crystal	symmetry	system	method	volume per atom [A^3/atom]	experiment
MgVF$_{6}$	Cm	-	r2SCAN	13.3	-
C$_{16}$H$_{4}$Cl$_{4}$N$_{4}$	P$\bar{1}$	+1% equibiaxial strain in (010)	r2SCAN+D3(BJ)-ATM	12.8	unstrained C16H4Cl4N4 (P-1): volume 12.89 Å³/atom (296 K, diffraction)
Zr$_{2}$Ru$_{3}$PdSi$_{2}$Ge	Amm2	-	BEEF-vdW	15.8	-
La2CuO4	Cmce	-1% biaxial strain in the (001) plane	PBEsol	13.3	unstrained La2CuO4 (Cmce): volume 13.58 Å³/atom (diffraction)
CdAu$_{5}$Zn$_{2}$	I4/mmm	-	PBEsol	16.6	-
Ag$_{2}$CdSiSe$_{2}$Te$_{2}$	Fmm2	+1% equibiaxial strain in (001)	HSE06	28.9	-
Te$_{2}$PtS$_{6}$	C2/m	+0.75% [010] uniaxial strain	r2SCAN+D3(BJ)	23.7	-
Sr$_{2}$FeCrSe$_{6}$	Fm$\bar{3}$m	at p = 8 GPa	MACE-MPA-0 (machine-learned potential)	20.9	-
Ta3Cu2Al4	C2/m	-	PBEsol	15.0	-
CsBiCl$_{6}$	R$\bar{3}$m	-	PET-OMat-S (machine-learned potential)	37.3	-
Co2Pt3Ni2	R3m	-	SevenNet-l3i5 (machine-learned potential)	13.6	-
Fr2HfH6	P-3m1	-	SCAN	20.5	-